Calculated properties

Task: estimate the r2SCAN result for La2 Pd3 Rh1 Sb4 (space group P-4m2).
Answer: mean interband ε2 from 800 to 2500 nm 31

Q: What does r2SCAN give for Nb1 V3 W2 (space group Cmmm)?
A: The formation energy is 0.0 eV/atom.

Q: What does r2SCAN give for Ga1 Sc2 Zr1 (space group P4/mmm)?
A: The mean Bader basin volume (Sc) is 13.5 Å³, the mean Bader basin volume (Zr) is 31.1 Å³ and the mean Bader basin volume (Ga) is 27.2 Å³.

Q: What does r2SCAN give for IrAu2Zn6 (space group C2/m)?
A: The elastic constant (C46) is 3.7 GPa.

Task: estimate the r2SCAN result for NdCdTl (space group P63/mmc).
Answer: interband ε2 (0.5 eV) 65, interband ε2 (0.75 eV) 28, interband ε2 (1 eV) 27, interband ε2 (1.25 eV) 26, interband ε2 (1.5 eV) 24 and interband ε2 (2 eV) 19

When BiSb3Te6 (alloy, R-3m) is measured, the band gap is 0.17 eV (FTIR absorption edge).
Task: estimate the r2SCAN + SOC result for BiSb3Te6 (space group Cm).
Answer: r2SCAN gap with the coupling 0.09 eV

Q: What does HSE06 give for Cs3 Dy1 Pm2 Se6 (space group C2/m) (remark: 4f levels left out)?
A: The calculated band gap is 2.6 eV.

Task: estimate the r2SCAN result for Hf2 Ni2 Sn1 (space group Cmmm).
Answer: resistivity times mean free path along worst axis 33.2 ×10⁻¹⁶ Ω m²